Computed values

In the lab, InP (F-43m) shows a highest zone-centre phonon of 304 cm⁻¹ (at room temperature, by Raman scattering, on a single crystal). When WZ indium phosphide is calculated with PET-MAD, harmonic (on a structure that the potential relaxed and DFT didn't), the lowest zone-center optical phonon frequency (MLIP, imaginary shown as negative) is 54 cm-1, the ω_max(Γ) (MLIP, no LO-TO splitting) is 322 cm-1, the minimum phonon frequency over cell-doubling q-points with a machine-learned interatomic potential (negative values denote imaginary frequencies) is 44 cm-1, the frequency of the most unstable phonon mode with a machine-learned interatomic potential (negative, or 0 if all modes are stable) is 0 cm-1, the upper limit of the phonon spectrum predicted by an ML potential is 340 cm-1 and the average phonon frequency from a machine-learning interatomic potential is 202 cm-1. We ran HSE06+D3 on cubic potassium hydride (Fm-3m, #225) and found that its computed band-gap energy is 4.53 eV. We ran r²SCAN on rhombohedral K3SbSe3S (R3c, #161) and found that its formation energy per atom is -1.04 eV/atom. We ran r²SCAN on orthorhombic BaAgInBi (Cmcm, #63) and found that its cell volume per atom is 31.4 Å³ per atom. When trigonal Hf4NiP2Te2 (P-3m1, #164) is calculated with r²SCAN+rVV10, the cell volume per atom is 21.2 Å³ per atom. When tetragonal RbIn8 (I4/mmm, #139) is calculated with r²SCAN+rVV10, from the Fermi surface, the mean free-carrier plasma frequency ωpl is 5.05 eV. When tetragonal Rh2H3 (P-4m2, #115) is calculated with anisotropic Eliashberg theory in PBEsol, the critical temperature within the anisotropic Migdal–Eliashberg formalism is 1.1 K. When orthorhombic CsAgO (Cmcm, #63) is calculated with GGA-PBEsol, the frequency of the softest optical mode at the Brillouin-zone center is -18 cm-1 and the ω_max(Γ) without LO-TO splitting is 518 cm-1. We ran r²SCAN on hexagonal CsCaAuHg3 (P6/mmm, #191) and found that its computed band-gap energy is 0.00 eV. We ran r²SCAN+rVV10 on Zn2F5 (Immm) and found that its cell volume per atom is 12.4 Å³ per atom. We ran r²SCAN+rVV10 on NaCaAs (P4/nmm) and found that its computed band-gap energy is 1.51 eV. When Ca2Cu (Pnma) is calculated with r²SCAN, the cell volume per atom is 30.6 Å³ per atom.